Calculated properties

## Si3N4 [P31c, No. 159], on the lattice of Ge3N4
HSE06@PBE results
calculated band gap: 4.6 eV
experimental value: unstrained Si3N4 (P31c): optical gap 5.6 eV (powder, diffuse reflectance edge)